rhombohedral Sb (R-3m) | PBE | volume 31.9 Å³/atom; vs experimental value: volume 30.20 Å³/atom (diffraction)
CuZn2GaSe4 (No. 82) | r2SCANh | volume 22.2 Å³/atom
Tl3Cr4F13 (I4/mmm) | r2SCAN | volume 13.9 Å³/atom
Rb3NaBe4As4 (No. 8) | r2SCAN+rVV10 | volume 25.2 Å³/atom
alpha-Cu(IO3)2 | r2SCAN+D4 | volume 14.3 Å³/atom
K2AgRhF6 (No. 146) | r2SCAN | volume 16.1 Å³/atom
SBr2 (No. 41) | r2SCAN+D4 | volume 32.8 Å³/atom
ordered HgI0.5Cl0.5 (No. 156) | r2SCAN+rVV10 | volume 32.1 Å³/atom